[GGA-PBE] CsBr [I4/mmm], sulfur on the bromine site, biaxial ε_∥ = -1.5% on (001), doping level 1/16: calculated maximum gap around the Fermi energy = 3.356 eV, calculated ε(lowest unoccupied) − ε(highest occupied) = 0.000 eV [measured: undoped CsBr (Pm-3m): band gap = 7.3 eV]
[HSE06 hybrid DFT] MgZn5O6 [Cm], neutral oxygen vacancy (site 3 of 6), periodic cell with 36 atoms: calculated maximum gap around the Fermi energy = 2.877 eV, calculated ε(lowest unoccupied) − ε(highest occupied) = 2.877 eV
[HSE06 hybrid DFT] orthorhombic SiSe2 [Ibam], under +1% of biaxial strain in the (100) plane: calculated maximum gap around the Fermi energy = 2.464 eV, calculated ε(lowest unoccupied) − ε(highest occupied) = 2.464 eV [measured: unstrained SiSe2 (phase not stated): band gap = 2.4 eV]
[GGA-PBE] ordered Na0.5Li0.5CuO2 [P-1] (remark: doubtful): calculated maximum gap around the Fermi energy = 0.341 eV, calculated ε(lowest unoccupied) − ε(highest occupied) = 0.341 eV
[HSE06 hybrid DFT] Mg3Zn5O8 [Cm], neutral Mg-on-Zn antisite (site 2 of 4), 32-atom cell: calculated maximum gap around the Fermi energy = 3.505 eV, calculated ε(lowest unoccupied) − ε(highest occupied) = 3.505 eV
[HSE06 hybrid DFT] GeSi2N4 [Pm]: calculated maximum gap around the Fermi energy = 5.070 eV, calculated ε(lowest unoccupied) − ε(highest occupied) = 5.070 eV
[PBEsol0] ScInSi2O7 [C2], nitrogen on the oxygen site (site 3 of 4), 1/21 substitution (remark: doubtful): calculated maximum gap around the Fermi energy = 3.421 eV
[PBE0@PBE] Ba4Nb2O9 [P63/m], neutral barium vacancy (site 3 of 3), periodic cell with 30 atoms: calculated maximum gap around the Fermi energy = 5.074 eV, calculated ε(lowest unoccupied) − ε(highest occupied) = 1.094 eV, total magnetization of the cell = 2 μB, maximum local spin moment = 0.162 μB